{"formula": "LuK3H2F4", "sg": "C2/m", "xc": "HSE06+BSE", "remark": "doubtful", "E_b (lowest direct exciton) [eV]": 2.159, "first bright exciton energy E_X [eV]": 3.426, "refractive index n at 589 nm with electron-hole interaction": 1.675}
{"formula": "CrTi5", "sg": "Cmmm", "xc": "r²SCAN", "a-axis length [Å]": 4.528, "length of lattice vector b [Å]": 13.94, "c lattice constant [Å]": 3.082, "ρ_calc [g cm⁻³]": 4.975, "mean nearest-neighbour distance [Å]": 2.619}
{"formula": "Cu3BeS4", "sg": "P-43m", "xc": "HSE03+SOC", "B_0 [GPa]": 86}
{"formula": "Li2Ti3TaO8", "sg": "P4332", "xc": "PBEsol", "heat of formation [eV atom⁻¹]": -2.8}
{"formula": "C10H6P4O4", "sg": "Fmmm", "xc": "rVV10", "remark": "without LO-TO splitting", "maximum zone-center phonon frequency (no LO-TO splitting) [cm-1]": 3294}
{"formula": "Hf4CN2", "sg": "P1", "case": "ordered P1 structure with 25% unlike-atom pairs", "xc": "HSE06", "remark": "doubtful: it includes the strain energy of another functional's geometry", "ΔE relative to the C2/m configuration [meV atom⁻¹]": -24.07}
{"formula": "Al2TeS4", "sg": "C2/m", "case": "shear strain of +4.5% between the [010] and [100] directions", "xc": "HSE06+D3", "electron effective mass m* [m_0]": 0.42}
{"formula": "In4Sb2Se9", "sg": "Cm", "case": "on the lattice of Bi4Sb2Se9", "xc": "r²SCAN+rVV10", "calculated VBM–CBM gap [eV]": 0.3}
{"formula": "Cd6Zn4SeSTe8", "sg": "P1", "xc": "sX-LDA", "calculated lowest direct band-gap energy E_dir [eV]": 1.321}
{"formula": "Al5AuMoTa", "sg": "Pmm2", "case": "(100) biaxial strain, ε = +0.5%", "xc": "HSE06", "V/N [Å^3/atom]": 16}
{"formula": "Hg5Se4Te", "sg": "R3m", "case": "(0001) biaxial strain, ε = +3%", "xc": "r²SCAN", "a-axis length [Å]": 4.569, "c lattice constant [Å]": 52.93, "ρ_calc [g cm⁻³]": 7.531, "mean nearest-neighbour distance [Å]": 2.709, "minimum first-shell coordination distance d_min of Te [Å]": 2.820, "first-shell Te bond distance (max.) [Å]": 2.851}
{"formula": "Nb2O5", "sg": "Pnma", "xc": "PBEsol", "median energy of optical transitions [eV]": 6.872}
{"formula": "V5Se4", "sg": "I4/m", "xc": "r²SCAN", "a-axis length [Å]": 9.275, "c lattice constant [Å]": 3.339, "ρ_calc [g cm⁻³]": 6.598, "mean nearest-neighbour distance [Å]": 2.484, "minimum first-shell coordination distance d_min of V [Å]": 2.465, "first-shell V bond distance (max.) [Å]": 2.669}
{"formula": "NiRhCo6", "sg": "Pmm2", "xc": "MACE-MPA-0 (machine-learned potential)", "V/N [Å^3/atom]": 11}
{"formula": "Al2NiCr", "sg": "P4/mmm", "xc": "LDA", "density of states within about 0.2 eV of the Fermi energy [states/eV per atom]": 0.633, "avg. Fermi velocity v_F [10⁵ m/s]": 3.433, "spin polarisation near the Fermi level [%]": 17.47, "largest local spin magnetic moment μ_spin [μ_B]": 1.817}
{"formula": "PdPt5S12", "sg": "C2/m", "case": "+0.8% [100] uniaxial strain", "xc": "r²SCAN+D3(BJ)", "a-axis length [Å]": 6.169, "length of lattice vector b [Å]": 10.58, "c lattice constant [Å]": 10.76, "ρ_calc [g cm⁻³]": 7.072, "mean nearest-neighbour distance [Å]": 2.385, "minimum first-shell coordination distance d_min of Pd [Å]": 2.389}
{"formula": "C18H16Cl2N4O2Te2", "sg": "P-1", "xc": "HSE06+D3", "electron effective mass m* [m_0]": 1.93}
{"formula": "C6H2Br2N2O", "sg": "P212121", "xc": "HSE12s", "calculated lowest direct band-gap energy E_dir [eV]": 2.771}
{"formula": "GaS", "sg": "P63/mmc", "case": "wurtzite-type initial configuration", "xc": "PBEsol", "remark": "doubtful", "V/N [Å^3/atom]": 21}
{"formula": "SnPbO3", "sg": "R-3", "xc": "AK13", "calculated VBM–CBM gap [eV]": 4.1, "expt.": "SnPbO3 (Fd-3m): band gap = 2.8 eV (powder, UV-vis diffuse reflectance)"}
{"formula": "HfMgO3", "sg": "P4mm", "xc": "HSE06", "calculated VBM–CBM gap [eV]": 3.5}
{"formula": "GaAlNBi", "sg": "Pmn21", "case": "using the GaAlNSb cell parameters", "xc": "r²SCAN+D3(BJ)", "reflectivity R(λ = 589 nm) [%]": 53.82, "optical constant n at 589 nm": 2.759, "k at 589 nm": 3.126, "optical constant n at 193 nm": 1.325, "k at 193 nm": 1.843}
{"formula": "Al3AgMn2", "sg": "P4/mmm", "case": "-4.5% [001] uniaxial strain", "xc": "r²SCAN", "density of states within about 0.2 eV of the Fermi energy [states/eV per atom]": 0.331, "spin polarisation near the Fermi level [%]": -8.81, "largest local spin magnetic moment μ_spin [μ_B]": 3.049}
{"formula": "CuBa2O2F2", "sg": "I4/mmm", "xc": "PBEsol", "V/N [Å^3/atom]": 16}
{"formula": "In2NaBr3", "sg": "C2/c", "case": "ordered C2 structure with 56% unlike-atom pairs", "xc": "HSE06", "calculated VBM–CBM gap [eV]": 2.4}
{"formula": "PtHfSr2O6", "sg": "Fm-3m", "case": "10 GPa", "xc": "mTASK", "strong-absorption onset (α = 10 μm⁻¹) [eV]": 5.002, "reflectivity R(λ = 589 nm) [%]": 13.03, "optical constant n at 589 nm": 2.130, "k at 589 nm": 0.000, "optical constant n at 193 nm": 2.603, "k at 193 nm": 1.132}
{"formula": "double perovskite MoFePb2O6", "xc": "r²SCAN", "calculated VBM–CBM gap [eV]": 0.0}
{"formula": "Nb2VMn3", "sg": "P63/mmc", "case": "spins parallel", "xc": "HSE06", "remark": "doubtful", "net spin moment [μB per atom]": 0.9}
{"formula": "Al2Cr3NbC2", "sg": "P3m1", "case": "(0001) biaxial strain, ε = -2%", "xc": "PET-MAD-S 1.6 (machine-learned potential)", "V/N [Å^3/atom]": 12}
{"formula": "Cs3SO4Br", "sg": "P-43m", "xc": "r²SCAN+rVV10", "calculated VBM–CBM gap [eV]": 4.0}
{"formula": "Co2FeB", "sg": "Pnma", "case": "(010) biaxial strain, ε = +2.4%", "xc": "r²SCAN", "a-axis length [Å]": 5.391, "length of lattice vector b [Å]": 6.380, "c lattice constant [Å]": 4.547, "ρ_calc [g cm⁻³]": 7.837, "mean nearest-neighbour distance [Å]": 2.077, "minimum first-shell coordination distance d_min of Fe [Å]": 2.173}
{"formula": "MnCd2", "sg": "P4/mmm", "case": "on the lattice of MnAl2", "xc": "TM", "remark": "doubtful", "avg. Fermi velocity v_F [10⁵ m/s]": 3.848}